compound & symmetry & method & remark & result & measured \\
\hline
rhombohedral S & R-3 & PBE0 & it relaxed far from the starting structure & cell length a 11.096 Å; lattice parameter c 5.555 Å & a = 10.818, c = 4.28 Å (rhombohedral, S6 rings, 298 K, X-ray diffraction) \\
cubic cadmium indium sulfide & - & vdW-DF-cx & - & cell length a 10.877 Å & a = 10.797 Å \\
triclinic Tl$_4$Nb$_2$S$_{11}$ & P$\bar{1}$ & AM05 & - & cell length a 8.026 Å; b-axis lattice constant 9.047 Å; lattice parameter c 13.214 Å; unit-cell parameter α 72.51 °; interaxial angle β 89.27 °; angle between the a and b axes 84.99 ° & - \\
chalcopyrite LiInTe2 & I-42d & PBE+D3 & - & cell length a 6.364 Å; lattice parameter c 12.636 Å & a = 6.398, c = 12.46 Å \\
spinel Er$_2$CdS$_4$ & - & optB88-vdW & - & cell length a 11.178 Å & a = 11.19 Å (spinel) \\
D022 vanadium trialuminide & - & r2SCAN+D4 & - & cell length a 3.733 Å; lattice parameter c 8.214 Å & a = 3.78, c = 8.322 Å (tetragonal) \\
cubic LaTi$_2$Al$_{20}$ & Fd$\bar{3}$m & hybrid DFT (HSE06) & - & cell length a 14.688 Å & a = 14.771 Å (298 K, diffraction) \\
cubic Ni$_2$MnIn & Fm$\bar{3}$m & PBE0 & - & cell length a 6.112 Å & a = 6.069 Å (cubic L2_1 austenite, powder, 300 K, XRD) \\
cubic GaV$_4$S$_8$ & F$\bar{4}$3m & OFR2 & - & cell length a 9.581 Å & a = 9.661 Å (300 K, X-ray powder diffraction) \\
MnP-type platinum monogermanide & - & r2SCANh & - & cell length a 5.790 Å; b-axis lattice constant 3.668 Å; lattice parameter c 6.126 Å & a = 5.75, b = 3.72, c = 6.11 Å (powder, X-ray diffraction, on the paper's own axes) \\
orthorhombic Ba$_3$ThSe$_7$ & Imm2 & vdW-DF3-opt2 & - & cell length a 5.803 Å; b-axis lattice constant 12.437 Å; lattice parameter c 9.491 Å & - \\
L12 TiRh$_3$ & - & OFR2 & - & cell length a 3.807 Å & a = 3.845 Å (AuCu3 type) \\